First-principles data

AsSeCl (P3m1)
functional: PET-MAD-S 1.6+D3(BJ) (machine-learned potential)
lowest optical phonon frequency at Γ (imaginary shown as negative): 97.44 cm^-1

intermetallic BaMgPt$_{2}$Al (I$\bar{4}$m2, No. 119)
functional: r2SCAN
phonon-limited in-plane resistivity ρ$_{ab}$ at 300 K: 15.30 μΩ·cm
phonon-limited resistivity along the c axis at 300 K: 19.26 μΩ·cm
electron-phonon coupling strength λ: 0.324
electron mean free path (EMFP) at 300 K: 9.722 nm

SrO (strontium oxide) (P6$_{3}$mc, No. 186), with the lattice vectors of BaO
functional: r2SCAN
lowest optical phonon frequency at Γ (imaginary shown as negative): 61.34 cm^-1
average ε$_{∞}$: 3.171
orientationally averaged refractive index in the long-wavelength limit: 1.781
extraordinary minus ordinary refractive index: 0.063
expt.: unstrained SrO (NaCl type, Fm-3m): electronic permittivity 3.31; unstrained SrO (rock-salt, Fm-3m): refractive index 1.87 (at 589 nm)

sodium indium gallium sulfide Na$_{2}$InGaS$_{4}$ (I$\bar{4}$, No. 82)
functional: GW (G0W0 from PBEsol)
calculated minimum vertical band gap: 3.629 eV

manganese aluminum fluoride MnAlF$_{5}$ (Immm, No. 71), +2.4% (100) biaxial strain, out-of-plane dimension fixed
functional: PBEsol
net magnetization: 0.71 μB per atom

Zn$_{4}$Mg$_{2}$S$_{3}$Te$_{3}$ (P3m1, No. 156)
functional: PET-OMAD-S (machine-learned potential)
enthalpy of formation: -0.71 eV atom⁻¹

intermetallic NbPt$_{3}$ (Pm$\bar{3}$m, No. 221), with the lattice vectors of NbRh$_{3}$
functional: r2SCAN
electronic DOS in a window of about ±0.2 eV centered on the Fermi energy: 1.168 states/eV per atom
average Fermi velocity: 2.877 10⁵ m/s

ZrAs$_{2}$O$_{6}$F$_{2}$ (P$\bar{3}$m1, No. 164), at 8 GPa
functional: evGW@r2SCAN
calculated minimum vertical band gap: 7.316 eV

ZnO (zinc oxide)
functional: PBEsol+U
average volume per atom: 10.7 Å3/atom
expt.: volume 11.90 Å³/atom (293 K, diffraction)

SrInClBr2 (P21/m), +2.4% biaxial strain in the (001) plane, other dimensions held
functional: MS2
calculated VBM–CBM gap: 3.19 eV

intermetallic Zr$_{2}$V$_{3}$Ir (R$\bar{3}$m, No. 166)
functional: r2SCAN+rVV10
electronic DOS in a window of about ±0.2 eV centered on the Fermi energy: 0.533 states/eV per atom

Nb$_{3}$AsN (Pm$\bar{3}$m, No. 221)
functional: PBEsol+DMFT
calculated VBM–CBM gap: 0.00 eV

Sc$_{2}$C (discandium carbide) (P$\bar{3}$m1, No. 164), biaxial ε$_{∥}$ = -0.5%, (0001) plane
functional: PET-OMat-S (machine-learned potential)
lowest optical phonon frequency at Γ (imaginary shown as negative): 198.8 cm^-1

MnTa$_{2}$O$_{6}$ (manganese tantalate) (C2/m, No. 12), with the lattice vectors of MnV$_{2}$O$_{6}$
functional: TASK
net magnetization: 0.56 μB per atom

intermetallic Ni$_{2}$RhAl (P4/mmm, No. 123)
functional: PBEsol
lowest optical phonon frequency at Γ (imaginary shown as negative): 174.8 cm^-1

CaAl$_{2}$S$_{4}$ (calcium thioaluminate) (I422, No. 97)
functional: PET-MAD-S 1.6 (machine-learned potential)
bulk modulus B$_{0}$: 43 GPa